Calculated properties

EAM (force field) gives PtAu (P4/mmm, #123) a volume per atom of 17.0 Å³/atom.
PBEsol gives Ge$_{2}$SiN$_{4}$ (Pm, #6) a volume per atom of 11.9 Å³/atom.
MACE-MPA-0 (machine-learned potential) predicts that TiNbO$_{4}$ (I-4m2, #119) has a volume per atom of 12.5 Å³/atom.
PET-MAD-S 1.6+D3(BJ) (machine-learned potential) predicts that Ga3PAs2 (Pmn21) has a volume per atom of 21.6 Å³/atom.
PET-OMAD-S (machine-learned potential) predicts that δ′-dititanium nitride has a volume per atom of 12.3 Å³/atom. As measured, it has a volume of 12.58 Å³/atom (diffraction).
PET-OMAD-S+D3(BJ) (machine-learned potential) gives silver orthothiophosphate (Pmn2$_{1}$, #31) a volume per atom of 19.5 Å³/atom. Measurements on it find a volume of 21.32 Å³/atom (diffraction).
LAK gives calcite-type aluminium orthoborate a volume per atom of 8.0 Å³/atom. In the lab, AlBO3 (R-3c) shows a volume of 7.91 Å³/atom (diffraction).
PBE gives magnesium germanium nitride (P3m1, #156) a volume per atom of 12.3 Å³/atom.
LDA gives fcc copper a volume per atom of 10.9 Å³/atom. In the lab, Cu (Fm-3m) shows a volume of 11.83 Å³/atom (diffraction).
PBEsol gives Ta$_{3}$VZr$_{4}$C$_{4}$N$_{4}$ (P3m1, #156) a volume per atom of 11.5 Å³/atom.
SevenNet-l3i5 (machine-learned potential) gives Pd$_{2}$In$_{3}$ (P-3m1, #164) a volume per atom of 20.8 Å³/atom.
SevenNet-0+D3(BJ) (machine-learned potential) predicts that diantimony trisulfide (Pnma, #62) has a volume per atom of 22.7 Å³/atom. In the lab, it shows a volume of 24.22 Å³/atom (128 K, diffraction).